Simulation summary

When TaTi3C2N2 in I4/mmm is calculated with DFT (PBEsol), the elastic stiffness c33 is 660.7 GPa, the elastic stiffness c44 is 188.6 GPa, the Poisson's ratio (Voigt–Reuss–Hill average) is 0.211, the polycrystalline longitudinal sound velocity is 8.654 km/s, the aggregate shear-wave velocity V_S is 5.236 km/s and the Debye temperature (elastic) is 802.6 K.
When half-Heusler HfPdSn in F4̄3m, cubic is calculated with HSE12s (remark: without LO-TO splitting), the ω_max(Γ) is 193 1/cm.
When Ga₅N₄As in R3m, rhombohedral is calculated with PET-MAD-S 1.6 (machine-learned potential), the ΔH_f is -0.4 eV/atom.
When Sn₂Cd₂SeTe₃ in Pm, monoclinic is calculated with DFT (PBEsol) (remark: doubtful), the mean high-frequency relative permittivity is 13.13 and the directionally averaged long-wavelength refractive index is 3.624.
We ran r2SCAN meta-GGA on Na₄OI₂ in I4/mmm, tetragonal and found that its average volume per atom is 24 Å^3/atom. In the lab, Na4OI2 (I4/mmm) shows a volume of 25.03 Å³/atom (diffraction).
We ran DFT (PBEsol) on AgGa₂AsSe₂ in I4̄m2, tetragonal and found that its G_H is 23.68 GPa, its modulus of elasticity (Hill average) is 63.04 GPa, its elastic stiffness c11 is 100.8 GPa, its elastic stiffness c12 is 31.24 GPa, its elastic stiffness c13 is 51.53 GPa and its elastic stiffness c33 is 90.79 GPa.
When Ta₂Mo₂CN in P3̄m1, trigonal is calculated with HSE06 hybrid DFT, the elastic stiffness c33 is 482.7 GPa, the elastic stiffness c44 is 120.7 GPa, the Poisson's ratio (Voigt–Reuss–Hill average) is 0.308, the polycrystalline longitudinal sound velocity is 6.053 km/s, the aggregate shear-wave velocity V_S is 3.189 km/s and the Debye temperature (elastic) is 452.5 K.
When NbAu₄ in I4/m, tetragonal (-2.4% uniaxial strain along [001]) is calculated with WC, the near-Fermi-level density of states (DOS, window half-width ≈ 0.2 eV) is 0.993 states/eV per atom.
When NiSn in P6₃/mmc, hexagonal (-0.75% uniaxial strain along [0001]) is calculated with r2SCAN meta-GGA, the unit-cell parameter a is 3.956 angstrom, the length of lattice vector c is 5.005 angstrom, the mass density is 8.686 g/cm3, the average nearest-neighbor distance ⟨d_NN⟩ is 2.553 angstrom, the minimum first-shell coordination distance d_min of Sn is 2.604 angstrom and the d_max from Sn to its first coordination shell is 2.604 angstrom. When unstrained NiSn (NiAs type, P63/mmc) is measured, a = 4.05, c = 5.12 Å.
We ran HSE06 hybrid DFT on Mg₇Sn in Fm3̄m, cubic (remark: doubtful: it includes the strain energy of another functional's geometry) and found that its ΔH_f is 0.0 eV/atom.
We ran PET-MAD-S 1.6 (machine-learned potential) on ScPdCuSn in F4̄3m, cubic and found that its average volume per atom is 17 Å^3/atom.
When TaNbAu8 in Cmmm is calculated with r2SCAN meta-GGA, the mass density is 17.55 g/cm3, the average nearest-neighbor distance ⟨d_NN⟩ is 2.881 angstrom, the unit-cell parameter a is 4.155 angstrom, the unit cell dimension b is 20.28 angstrom, the length of lattice vector c is 4.154 angstrom and the average distance between Ta and its 12 nearest neighbours is 2.884 angstrom.
When Mg₂LaAg in F4̄3m, cubic is calculated with vdW-DF-C09, the ΔH_f is -0.2 eV/atom.
When MgCdZnTe₃ in Imm2, orthorhombic is calculated with rev-vdW-DF2, the directionally averaged hole effective mass (harmonic mean) is 0.253 m_e.
When Sr₂AuSb in I4/mmm, tetragonal is calculated with DFT (PBEsol), the average volume per atom is 29 Å^3/atom.
When CsCl₃ in R3̄m, rhombohedral is calculated with r²SCAN+D3(BJ)-ATM, the mean high-frequency relative permittivity is 3.226, the directionally averaged long-wavelength refractive index is 1.796 and the n_e − n_o is 0.633.
When BeAg₂GeSe₄ in I4̄2m, tetragonal is calculated with r2SCAN meta-GGA (remark: doubtful: the gap is so narrow that the bands may be inverted), the electron effective mass m* is 0.08 m_e.
We ran Hartree-Fock on K₂AgIrCl₆ in P3̄m1, trigonal (+1% uniaxial strain along [1-100]) (remark: without LO-TO splitting) and found that its ω_max(Γ) is 316 1/cm.
When Hf₅TiMo₂Ga₄ in Cm, monoclinic is calculated with optB88-vdW (remark: doubtful: it includes the strain energy of another functional's geometry), the ΔH_f is -0.4 eV/atom.
We ran r2SCAN meta-GGA on Rb2CaThTe4 in P2/m and found that its lowest zone-centre optic mode frequency (negative when imaginary) is 44.86 1/cm, its mean high-frequency relative permittivity is 5.240 and its directionally averaged long-wavelength refractive index is 2.289.
When Ag₄TiTe₄ in I4̄2m, tetragonal is calculated with r2SCAN meta-GGA (remark: without LO-TO splitting), the ω_max(Γ) is 247 1/cm.
We ran HSE06+D3(BJ) on η-Hf₃N₂ in R3̄m, rhombohedral and found that its near-Fermi-level density of states (DOS, window half-width ≈ 0.2 eV) is 0.204 states/eV per atom.
We ran DFT-LDA on Cu2VS4 in P-42m (+2.4% biaxial strain in the (001) plane) and found that its average volume per atom is 19 Å^3/atom.
When Pd₃B₂ in R3̄c, rhombohedral is calculated with PET-OMAD-S (machine-learned potential), the K_0 is 213 GPa.
We ran DFT (PBEsol) on Cs2AgAs in Cmcm (+3% biaxial strain in the (001) plane) and found that its lowest zone-centre optic mode frequency (negative when imaginary) is 35.45 1/cm.
When In₂Ga₂P₃As in Cmm2, orthorhombic (on the lattice of In2Ga2P3Sb) is calculated with DFT-LDA, the calculated lowest direct bandgap is 0.283 eV.
We ran HSE06 hybrid DFT on Sr₂Ni₃ in P3̄m1, trigonal and found that its lowest zone-centre optic mode frequency (negative when imaginary) is 47.69 1/cm.
When RbIBr₂ in P6₃/mmc, hexagonal is calculated with WC, the ΔH_f is -1.1 eV/atom.
We ran DFT-LDA on stannite Zn2CuInS4 in I-42m and found that its average volume per atom is 19 Å^3/atom.
When ScPt5Si in P4/mmm is calculated with HISS, the calculated E_g is 0.0 eV.
We ran r2SCAN meta-GGA on PbGaAlTe4 in P4/nbm and found that its ΔH_f is -0.5 eV/atom.
When InGa₄P₂As₃ in I4̄m2, tetragonal is calculated with r2SCAN meta-GGA, the unit-cell parameter a is 4.005 angstrom, the length of lattice vector c is 28.43 angstrom, the mass density is 4.955 g/cm3 and the average nearest-neighbor distance ⟨d_NN⟩ is 2.435 angstrom.